Simulation summary

Task: estimate the r²SCAN+rVV10 result for spinel CdIn2Se4.
Answer: magnetic moment per atom 0.0 μ_B/atom

Task: estimate the r²SCAN, for the best-conducting or the mean polarisation result for rhombohedral Sc20Zr7N26 [No. 166].
Answer: lowest plasmon excitation energy (polarization-averaged or polarized along the best-conducting direction) 1.97 eV

Task: estimate the DFT (r2SCAN) result for rhombohedral Al2Ti5N3 [No. 166].
Answer: magnetic moment per atom 0.0 μ_B/atom

Task: estimate the r²SCAN+U result for triclinic CaCrP2O7 [No. 2] (remark: the crystal is unstable).
Answer: energy liberated by reaction with solid H2O 0.57 eV per molecule

Task: estimate the Boltzmann equation in r²SCAN result for orthorhombic ZnGeN2 (temperature: 300, grain: 20).
Answer: Tr(κL)/3 at 300 K from DFT (r2SCAN) and the Boltzmann transport equation 65.10 W m-1 K-1, smallest eigenvalue of the κL tensor at 300 K (r2SCAN-BTE) 62.43 W m-1 K-1, ratio of maximum to minimum directional lattice thermal conductivity at 300 K from the Boltzmann transport equation with the r2SCAN functional 1.10, ⟨Γ/ω⟩ (phonon BTE, r2SCAN, 300 K) 0.72 %, coherence fraction κC/(κP + κC) at 300 K from r2SCAN BTE calculations 0.30 % and r2SCAN orientationally averaged lattice thermal conductivity κ_lat for 20 nm grains at 300 K 6.8 W m-1 K-1

Q: What does DFT (r2SCAN) give for trigonal Fe2Al2SiTe2 [No. 164]?
A: The largest atomic magnetic moment is 2.11 Bohr magnetons, the magnetization is 0.00 T, the magnitude of the spin polarization at the Fermi level is 0.00 % and the energy gain of the FM state over the most stable alternative spin configuration is -70 meV per magnetic atom.

Task: estimate the DFT (r2SCAN) result for wurtzite SiC.
Answer: bulk elastic modulus 228 GPa
When SiC (zinc-blende (B3, 3C), F-43m) is measured, the bulk modulus is 221 GPa (powder, 300 K, in situ synchrotron XRD).

Task: estimate the DFT (r2SCAN) result for Cs8HgIn10 [P4/nnc].
Answer: density 4.39 g/cm^3, formation energy with respect to competing phases 48 meV/atom and E_coh 1.82 eV atom⁻¹

Q: What does r²SCAN+U give for tetragonal FeNbO4 (110) [No. 113]?
A: The E_surf is 0.7 J m-2.

Q: What does hybrid DFT (HSE06) give for tetragonal LiTlTe2 [No. 122]?
A: The calculated E_gap is 1.4 eV.

Task: estimate the r²SCAN+rVV10 result for cubic MgHf4S8 [No. 216].
Answer: shear elastic modulus 26 GPa and elastic modulus 68 GPa

Task: estimate the r²SCAN with the gap of HSE06, with independent particles result for monoclinic Ge2As2S7 [No. 7].
Answer: imaginary refractive index k of the film at 193 nm 1.24 and refractive index n of the film at 193 nm 2.19

Q: What does DFT (r2SCAN) give for triclinic TlGa4Al3I16 [No. 1]?
A: The ΔEf is -0.7 eV atom⁻¹.

Q: What does DFT (r2SCAN) give for cubic Ca4Ir6O19 [No. 197]?
A: The ΔEf is -1.5 eV atom⁻¹.

Task: estimate the r²SCAN+rVV10 result for orthorhombic HgCd3As2Br2 [No. 51].
Answer: volume 30 Å3/atom

Q: What does r²SCAN with the gap of HSE06, with independent particles give for ZnMoO4 [P2/c]?
A: The largest principal refractive index at 633 nm is 2.54.

Q: What does DFT (r2SCAN) give for the (130) surface of Ca4MgS5 [Immm]?
A: The E_surf is 0.6 J m-2.

Task: estimate the perturbation theory (r²SCAN) result for hexagonal LaP [No. 194].
Answer: high-frequency dielectric constant used as input to AMSET 16.0

Q: What does DFT-PBEsol give for trigonal MgSi11C11 (11-22) [No. 156] (remark: may be polar)?
A: The E_surf is 3.1 J m-2.

Q: What does r²SCAN+rVV10 give for monoclinic HgZn4Te5 (102) [No. 4]?
A: The E_surf is 0.3 J m-2.

Task: estimate the HSE06 with spin-orbit coupling where it matters, at 300 K result for orthorhombic InS [Pnnm] (carriers: holes).
Answer: valence-band DOS effective mass md* from HSE06 0.83 m_0

Q: What does DFT (r2SCAN) give for tetragonal Hf4CN3 [No. 139]?
A: The line resistivity at 8 nm linewidth and 300 K (square cross-section, r2SCAN) is 18.6 micro-ohm cm.

Q: What does r²SCAN with the coupling to phonons give for orthorhombic Na5C4S2 [No. 63]?
A: The Sommerfeld constant γ from r2SCAN is 4.85 mJ/(mol K²).

Task: estimate the r²SCAN, of the electrons alone, at long wavelengths result for rhombohedral Ag2Sn2Te3 [No. 166].
Answer: optical anisotropy Δn 0.605 and n 5.295